When MnAu5 in Pmmn (-2.4% biaxial strain in the (100) plane) is calculated with GGA-PBEsol, the DOS within ~0.4 eV of E$_F$ is 0.388 states/eV per atom, the near-E$_F$ spin polarization is -28.36 %, the maximum site-projected spin moment is 3.953 μ_B and the average in-plane stress (tensile positive) is -1.586 GPa.
When ordered TiW$_{0.5}$Mo$_{0.5}$Co$_4$ in P3m1 (+5.4% shear strain between [0001] and [1-100]) is calculated with GGA-PBEsol, the DOS within ~0.4 eV of E$_F$ is 1.429 states/eV per atom, the near-E$_F$ spin polarization is -10.81 %, the maximum site-projected spin moment is 0.731 μ_B, the strain energy is 9.325 meV atom⁻¹ and the τ$_{shear}$ is 4.568 GPa.
When RuFe2AlC in P4/mmm (spins 120° spiral) is calculated with GGA-PBEsol, the DOS within ~0.4 eV of E$_F$ is 0.891 states/eV per atom, the maximum site-projected spin moment is 1.126 μ_B and the energy relative to the FM-initialized state is -1.096 meV per Fe atom.
When NPbScTi in P$\bar{6}$m2 is calculated with HSE, the DOS within ~0.4 eV of E$_F$ is 0.418 states/eV per atom.
We ran GGA-PBEsol on In$_5$PRu$_6$ in Immm and found that its DOS within ~0.4 eV of E$_F$ is 0.790 states/eV per atom.
When Ta3VMn4Co8 in Pm-3m is calculated with r²SCAN, the DOS within ~0.4 eV of E$_F$ is 0.467 states/eV per atom, the near-E$_F$ spin polarization is 72.35 % and the maximum site-projected spin moment is 3.563 μ_B.
When C$_2$Cr$_3$Ga in P6$_3$/mmc (+1% uniaxial strain along [11-20], other dimensions held) is calculated with r²SCAN, the DOS within ~0.4 eV of E$_F$ is 0.601 states/eV per atom, the near-E$_F$ spin polarization is 45.03 % and the maximum site-projected spin moment is 1.969 μ_B.
We ran r²SCAN on Hf$_2$Ir$_6$Sc$_3$Zr in Cmmm and found that its DOS within ~0.4 eV of E$_F$ is 0.507 states/eV per atom.
When In$_6$N$_2$P$_3$Sb in Pm (+1% biaxial strain in the (010) plane) is calculated with r2SCAN-L, the DOS within ~0.4 eV of E$_F$ is 0.102 states/eV per atom.
When MoTa$_4$Te$_{10}$ in R3m is calculated with r²SCAN, the DOS within ~0.4 eV of E$_F$ is 0.550 states/eV per atom.
We ran r2SCAN-L on MnGaGe in P4/nmm (spins ferromagnetic) and found that its DOS within ~0.4 eV of E$_F$ is 0.484 states/eV per atom, its near-E$_F$ spin polarization is 21.35 % and its maximum site-projected spin moment is 2.528 μ_B. When MnGaGe (Cu2Sb type, P4/nmm) is measured, the ordered moment is 1.66 μB (for Mn, M(I) site).
When LaSc2O4 in Cmcm is calculated with HSE, the DOS within ~0.4 eV of E$_F$ is 0.136 states/eV per atom.
We ran TM on Ag$_3$AuCu$_{16}$Hf$_4$ in P$\bar{4}$3m (at 3 GPa) and found that its DOS within ~0.4 eV of E$_F$ is 0.438 states/eV per atom.
We ran OFR2 on TaNb2Mo13 in P4/mmm (remark: doubtful) and found that its DOS within ~0.4 eV of E$_F$ is 0.485 states/eV per atom.
We ran DFT-LDA on AlB2-type CrB2 in P6/mmm (-1% uniaxial strain along [0001]) and found that its DOS within ~0.4 eV of E$_F$ is 0.648 states/eV per atom and its maximum site-projected spin moment is 1.357 μ_B. Experiment gives CrB2 (P6/mmm) an ordered moment of 0.5 μB (for Cr, in a cycloidal order, by neutron scattering, on a very thin sample).
When CrRh in Amm2 is calculated with vdW-DF3-opt2, the DOS within ~0.4 eV of E$_F$ is 0.954 states/eV per atom.
When Pt$_3$S$_3$Se$_7$Ti$_2$ in P3m1 (at 2 GPa) is calculated with rev-vdW-DF2, the DOS within ~0.4 eV of E$_F$ is 0.339 states/eV per atom.
We ran r²SCAN on HfNb$_3$O$_8$ in Pmmm (+2% uniaxial strain along [100], other dimensions held) and found that its DOS within ~0.4 eV of E$_F$ is 0.473 states/eV per atom, its strain energy is 5.366 meV atom⁻¹ and its axial stress under uniaxial loading (tensile positive) is 7.257 GPa.
When C12H8Br2AuN4 in P-1, no. 2 is calculated with vdW-DF-cx (remark: doubtful: a missing or small moment may come from starting with too little spin, or none), the DOS within ~0.4 eV of E$_F$ is 0.105 states/eV per atom.
When ordered Co$_2$FeSi$_{0.75}$Ge$_{0.25}$ in Pm$\bar{3}$m is calculated with GGA-PBEsol, the DOS within ~0.4 eV of E$_F$ is 1.175 states/eV per atom, the near-E$_F$ spin polarization is -67.80 % and the maximum site-projected spin moment is 2.678 μ_B.
When ordered PtS$_{0.6}$Se$_{1.2}$Te$_{0.2}$ in P3m1 (+2.25% biaxial strain in the (0001) plane, other dimensions held) is calculated with HSE06+D3(BJ), the DOS within ~0.4 eV of E$_F$ is 0.199 states/eV per atom.
We ran SOGGA on ordered SnS$_{1.25}$Se$_{0.5}$Te$_{0.25}$ in P3m1 and found that its DOS within ~0.4 eV of E$_F$ is 0.162 states/eV per atom.
We ran GGA-PBEsol on W6AgSe8 in R-3 and found that its DOS within ~0.4 eV of E$_F$ is 0.558 states/eV per atom, its Voigt–Reuss–Hill shear modulus is 28.28 GPa, its Young's modulus (Voigt–Reuss–Hill average) is 75.32 GPa, its elastic tensor component C$_{11}$ is 95.74 GPa, its elastic tensor component C$_{12}$ is 46.75 GPa and its elastic tensor component C$_{13}$ is 56.51 GPa.
We ran GGA-PBEsol on AgGe$_2$Te$_3$ in C2/m (C2/m order) and found that its DOS within ~0.4 eV of E$_F$ is 0.380 states/eV per atom and its configurational energy (Immm ordering taken as zero) is -0.422 meV atom⁻¹.
We ran DFT-LDA on ordered Hf$_{0.8}$Zr$_{0.2}$Se$_{1.6}$Te$_{0.4}$ in P3m1 and found that its DOS within ~0.4 eV of E$_F$ is 0.215 states/eV per atom.
When O$_8$U$_3$ in P$\bar{3}$1m is calculated with BEEF-vdW (remark: doubtful), the DOS within ~0.4 eV of E$_F$ is 0.882 states/eV per atom and the near-E$_F$ spin polarization is 72.48 %.
When Ti3AlC2 in P63/mmc is calculated with DFT-LDA, the DOS within ~0.4 eV of E$_F$ is 0.339 states/eV per atom.
We ran r²SCAN on Si$_2$Sn in Pmna (+3% uniaxial strain along [010]) and found that its DOS within ~0.4 eV of E$_F$ is 0.136 states/eV per atom, its strain energy is 6.496 meV atom⁻¹ and its axial stress under uniaxial loading (tensile positive) is 2.806 GPa.
We ran GGA-PBEsol on U4ReOsAl6 in P-3m1 (+1.5% uniaxial strain along [0001]) and found that its DOS within ~0.4 eV of E$_F$ is 1.612 states/eV per atom, its near-E$_F$ spin polarization is 40.32 %, its maximum site-projected spin moment is 1.803 μ_B, its strain energy is 2.134 meV atom⁻¹ and its axial stress under uniaxial loading (tensile positive) is 2.710 GPa.
When MgPbPd$_4$SnY in C2/m (at 5 GPa) is calculated with DFT-LDA, the DOS within ~0.4 eV of E$_F$ is 0.413 states/eV per atom.
We ran mBEEF on AlIr$_6$Mg$_5$ in Immm and found that its DOS within ~0.4 eV of E$_F$ is 0.699 states/eV per atom.
When O$_9$Sc$_2$Sr$_3$Ti in P$\bar{3}$m1 is calculated with r²SCAN, the DOS within ~0.4 eV of E$_F$ is 0.660 states/eV per atom.